With DFT (r2SCAN), we obtain for the point defect Ni_Al (site 2 of 2) in LaIrAl2 (R3m) (1 out of 16) a substitution energy E_sub of 0.59 eV.
With r2SCAN+SOC, we obtain for the V2MoB4 (100) surface (Immm) (film 7.5 angstroms in thickness) an E_vac − E_F of 4.68 eV.
Experimentally, Zr2Ni3 (amorphous) has a density of 7.81 g/cm³. Calculations on Zr2Ni3 (Cmce) with DFT (r2SCAN) yield a length of lattice vector a of 4.943 Å, a lattice parameter b of 8.545 Å, a c-axis lattice parameter of 7.188 Å, a crystal density of 7.843 g/cm3, an avg. NN distance r_NN of 2.457 Å and a mean nearest-neighbour (NN) distance of zirconium for a coordination number of 15 of 2.975 Å.
With DFT (r2SCAN), we obtain for Zr2Co3Si5 (C2/c) an electronic DOS in a window of about ±0.4 eV centered on the Fermi energy of 0.293 states/eV per atom, a spin polarisation of the electronic states near the Fermi level of 1.11 % and a maximum local spin moment of 0.475 μ_B.
Calculations on the point defect V_In⁰ (site 1 of 7) in In7P4As3 (Cm) (supercell size: 42 atoms) with DFT-PBEsol (remark: doubtful) yield a net spin magnetic moment per cell of 0.222 μ_B and a maximum local spin moment of 0.038 μ_B.
Calculations on the point defect Sn_Bi in SrBi2S4 (R-3m) (1 out of 8) with rVV10 yield a computed energy of the lowest unoccupied state relative to the highest occupied state of 0.071 eV.
Calculations on the RhZn2Ga (0001) surface (P63/mmc) (film 7.9 angstroms in thickness) with DFT (r2SCAN) yield an E_vac − E_F of 4.27 eV.
With DFT-PBEsol, we obtain for SrAg3Al2 (Cmcm) an electronic DOS in a window of about ±0.4 eV centered on the Fermi energy of 0.393 states/eV per atom.
With DFT-PBEsol, we obtain for CrVP2O8F2 (P-1) a maximum local spin moment of 2.211 μ_B.
Calculations on the point defect Ga_Sn (site 1 of 2) in Sn2Ge9Si (P3m1) (1 out of 8) with DFT (LDA) (remark: doubtful: it includes the strain energy of another functional's geometry) yield a substitution energy E_sub of -0.32 eV.
Calculations on the CrB-type LaGa (100) surface (film 4.5 angstroms in thickness) with DFT (r2SCAN) yield an electronic DOS in a window of about ±0.2 eV centered on the Fermi energy of 1.172 states/eV per atom.
With BEEF-vdW, we obtain for PtGe2 (Pnnm) (remark: doubtful: it includes the strain energy of another functional's geometry) a formation enthalpy of -0.26 eV per atom.
With DFT (LDA), we obtain for the point defect V_Sb⁰ in NiSb2 (Pa-3) (supercell size: 24 atoms) an electronic DOS in a window of about ±0.4 eV centered on the Fermi energy of 0.474 states/eV per atom.
With r2SCAN+SOC, we obtain for the point defect Sc_Zr (site 1 of 2) in Zr4TiC5 (C2/m) (1 out of 12) (remark: doubtful: it includes the strain energy of another functional's geometry) a substitution energy E_sub of 0.97 eV.
With vdW-DF2, we obtain for NiNbP2 (P63/mmc) (remark: doubtful: it includes the strain energy of another functional's geometry) a formation enthalpy of -0.48 eV per atom.
Calculations on Ti3WIr2 (P4/mmm) with hybrid DFT (HSE06) yield a computed band-gap energy of 0.00 eV.
Calculations on the point defect In_Nb⁰ in a sheet of InNbO3 (supercell size: 30 atoms) with hybrid DFT (HSE06) (remark: doubtful) yield an electron affinity (EA) of 4.97 eV.
Calculations on the YZrN2 (10-10) surface (R-3m) (film 9.5 angstroms in thickness) with DFT-PBEsol yield an E_vac − E_F of 3.70 eV.
With DFT (r2SCAN), we obtain for Nb2FeNiSn2 (I-42d) a mean atomic volume of 17.6 Å3/atom.
With r2SCAN+rVV10, we obtain for the point defect Lu_Y (12-fold site) in Y8Te (P-62m) (1 out of 24) an electronic DOS in a window of about ±0.4 eV centered on the Fermi energy of 1.112 states/eV per atom.
Measurements on MgWO4 (P2/c) find a band gap of 4.06 eV (wolframite, direct, optical absorption). Calculations on huanzalaite (MgWO4) with hybrid DFT (HSE06) yield a computed largest energy gap near the Fermi level of 4.883 eV and a computed energy of the lowest unoccupied state relative to the highest occupied state of 4.883 eV.
As measured, MgO2 (Pa-3) has an optical gap of 4.41 eV (nanostructure, UV-Vis absorption). With DD-r2SCANH, we obtain for MgO2 (Pa-3) a computed largest energy gap near the Fermi level of 8.468 eV and a computed energy of the lowest unoccupied state relative to the highest occupied state of 8.468 eV.
Calculations on the point defect Mn_Al (next to 6 Al and 8 Ru) in Ru2Al3 (I4/mmm) (1 out of 15) with DFT (r2SCAN) yield an electronic DOS in a window of about ±0.4 eV centered on the Fermi energy of 0.291 states/eV per atom, a spin polarisation of the electronic states near the Fermi level of 3.63 %, a net spin magnetic moment per cell of 2.955 μ_B and a maximum local spin moment of 3.429 μ_B.
With hybrid DFT (HSE06), we obtain for the point defect Fe_In (site 2 of 2) in Y9In3N2 (P-3m1) (1 out of 6) a substitution energy E_sub of 1.94 eV.
Calculations on the Y2Pt2Bi (100) surface (P4/mbm) (film 3.9 angstroms in thickness) with r2SCAN+SOC yield an E_vac − E_F of 4.23 eV.
With DFT-PBEsol, we obtain for Mg4Pd5Au (P4/mmm) (remark: doubtful: the cell is unstable against strain in DFT) a C11 of 99.22 GPa, a C12 of 136.5 GPa, a C13 of 100.3 GPa, a C33 of 179.7 GPa and a C44 of 65.94 GPa.
With PET-OMAD-S (machine-learned potential), we obtain for the NaCuBrI (11-20) surface (P3m1) (film 4.3 angstroms in thickness) a surface energy of 0.13 J/m^2.
Calculations on In3GaP2As2 (Fmm2) with DFT (r2SCAN) yield a length of lattice vector a of 8.320 Å, a lattice parameter b of 8.349 Å and a c-axis lattice parameter of 11.78 Å.
Calculations on Co4CdSi3 (R3) with DFT-PBEsol yield a computed band-gap energy of 0.00 eV.
Calculations on the (11-20) surface of SrSn2As2 (R-3m) (8.4 Å film) with r2SCAN+SOC (remark: doubtful: it includes the strain energy of another functional's geometry) yield a surface energy of 0.56 J/m^2.
With DFT-PBEsol, we obtain for the wurtsalt ZnZrN2 (11-20) surface (film 6.5 angstroms in thickness) a computed smallest valence-to-conduction band gap at the same k-point of 2.310 eV.
Calculations on the (11-20) surface of Zn5SSe3Te (R3m) (4.0 Å film) with DFT-PBEsol yield a surface energy of 0.30 J/m^2.